First-principles data

* RbCaSbI₆ in P312, +1.5% equibiaxial strain in (0001), other strain components zero: DD-r2SCANH computed smallest direct gap 4.177 eV
* GeCu₂O₄ in C2/c, uniaxial [100] strain of +2.4%, laterally clamped: HSE06 computed smallest direct gap 3.675 eV, largest spin moment on one atom 0.764 μB, energy relative to the unstrained cell 7.062 meV/atom, uniaxial stress, positive in tension 8.506 GPa; vs experiment: GeCu2O4 (I41/amd): ordered moment 0.89 μB (for Cu, roughly, at 2 K, by neutron diffraction, on a powder)
* MgCdZnS₃ in R3m, +1% [11-20] uniaxial strain: PBEsol computed smallest direct gap 1.680 eV
* CsSnH in Ama2: LDA computed smallest direct gap 0.838 eV
* ScGe₂TaO₆ in Amm2: sX-LDA computed smallest direct gap 3.828 eV
* beta-KrF2 in P42/mnm: HSE06 computed smallest direct gap 5.059 eV
* CaSb2O6 in C2/m: DD-RSH-CAM+SOC computed smallest direct gap 5.407 eV
* Sr₂ScPO₆ in I4/mmm, constrained to the Sr₂ScSbO₆ lattice: HISS+SOC computed smallest direct gap 5.695 eV
* RbScGeCl₆ in P312, -0.75% equibiaxial strain in (10-10): GW (G₀W₀@PBE) computed smallest direct gap 5.790 eV
* Ag2BiGaSe4 in I-4: r2SCAN computed smallest direct gap 1.797 eV
* YHfNbO6 in P-31c: HSE06 computed smallest direct gap 5.250 eV
* Ba2NF in R-3m, at 4 GPa: GW (G₀W₀@PBE) computed smallest direct gap 1.676 eV